DFT results

Task: estimate the DFT-HSE06 result for trigonal copper scandium telluride CuScTe2 (P3m1, trigonal).
Answer: calculated minimum direct energy gap 1.62 eV, crystal density 5.75 g cm⁻³ and energy above the convex hull of competing phases 33 meV per atom

Task: estimate the r2SCAN+U result for orthorhombic thallium iron oxide TlFeO3 (Pnma, orthorhombic).
Answer: E_form -1.26 eV per atom

Q: What does anisotropic Eliashberg theory in r2SCAN give for tetragonal HfTaCN (P4/mmm, tetragonal)?
A: The anisotropic Migdal–Eliashberg critical temperature T_c calculated with r²SCAN is 12.2 K.

Task: estimate the Boltzmann equation in PET-MAD, on a structure that the potential relaxed and DFT didn't, with As's mass set to 28.1 result for cubic hafnium iridium arsenide HfIrAs (F-43m, cubic) (temperature: 300, mass of: As, mass: 28.1).
Answer: MLIP-BTE ⟨κ_l⟩ at 300 K with one element assigned a different mass 18.70 W/(m·K), largest eigenvalue of the κ_l tensor at 300 K (Peierls–Boltzmann equation, machine-learned force field, mass of one species rescaled) 18.70 W/(m·K), lattice thermal conductivity along the least conductive direction at 300 K (BTE, machine-learned potential, atomic mass of one element changed) 18.70 W/(m·K), lattice thermal conductivity anisotropy ratio κ_max/κ_min at 300 K (BTE, machine-learned potential, one element's mass changed) 1.00, isotopically pure κ_lat at 300 K (orientational average, phonon BTE, machine-learned force field, mass substitution on one element) 18.81 W/(m·K) and mean relative phonon linewidth at 300 K (BTE, machine-learning potential, one element's mass changed) 0.46 %

Q: What does DFT-r2SCAN give for MgRuPdSb (P4/nmm)?
A: The crystal density is 9.08 g cm⁻³, the cohesive energy is 4.04 eV per atom and the DOS at the Fermi level is 0.414 per eV per atom.

Q: What does DFT-r2SCAN give for CuB2O4 (I-42d)?
A: The calculated VBM–CBM gap is 1.44 eV.
Experimentally, it has a band gap of 4.0 eV (tetragonal, single crystal, optical absorption).

Q: What does r2SCAN+rVV10 give for monoclinic indium iridium sulfide In3Ir5S12 (C2/c, monoclinic)?
A: The atomic volume is 20.1 A^3/atom.

Task: estimate the r2SCAN+U result for orthorhombic strontium iron oxide Sr4Fe4O11 (Cmmm, orthorhombic).
Answer: E_form -2.33 eV per atom

Q: What does Boltzmann equation in r2SCAN+rVV10 give for β-PtI2?
A: The proportion of κ_L due to wave-like phonon tunnelling at 300 K (Boltzmann equation, r2SCAN) is 2.63 %, the κ_L,max/κ_L,min at 300 K (r2SCAN, BTE) is 2.31, the worst-direction phonon thermal conductivity k_ph at 300 K (Boltzmann transport, r2SCAN) is 0.86 W/(m·K), the r2SCAN BTE mode-averaged phonon linewidth normalized by frequency at 300 K is 1.18 % and the direction-averaged lattice contribution to the thermal conductivity at 300 K from Boltzmann transport theory at the r2SCAN level is 1.42 W/(m·K).

Q: What does DFT-r2SCAN give for wurtzite LaN?
A: The calculated VBM–CBM gap is 1.44 eV.

Task: estimate the DFT-HSE06 result for rock-salt AgCl (Fm-3m, cubic).
Answer: valence band complexity factor N_v*K* from HSE06 10.7, smallest principal hole effective mass (HSE06) 0.82 m₀, m_h* in the heaviest direction (HSE06) 0.82 m₀, HSE06 minimum direct VB1–VB2 splitting near the VBM 0.03 eV, assured hole Fermi surface complexity factor (HSE06) 10.7 and assured HSE06 hole DOS effective mass 3.99 m₀

Q: What does DFT-HSE06 give for monoclinic Cs2RbSrSiS4I (P21/c, monoclinic)?
A: The calculated VBM–CBM gap is 4.15 eV.